First-principles data

Re<sub>3</sub>B (Cmcm), external pressure of 6 GPa / PBE / a: 2.888 Å / length of lattice vector b: 9.352 Å / c: 7.302 Å / ρ: 19.18 g/cm^3 / mean NN distance: 2.223 Å / shortest Re–neighbor distance in the first coordination shell: 2.208 Å; vs experiment: Re3B (Cmcm): a = 2.89, b = 9.313, c = 7.258 Å (diffraction, on the paper's own axes); Re3B (Cmcm) at ambient pressure: density 19.355 g/cm³ (X-ray)
KCoNb<sub>2</sub>O<sub>7</sub> (Pmc2<sub>1</sub>) / r2SCAN / highest spin magnetic moment among all atomic sites: 2.930 Bohr magnetons
SnSi<sub>4</sub>Ge<sub>5</sub> (Imm2) / PBEsol / E<sub>form</sub>: 0.04 eV/atom
half-Heusler MgCuSb (F-43m), +0.75% biaxial strain in the (001) plane / PET-MAD-S 1.6 (machine-learned potential) / energy difference ΔE with respect to the unstrained lattice: 0.777 meV/atom / average in-plane normal stress (+ tensile, − compressive): 0.841 GPa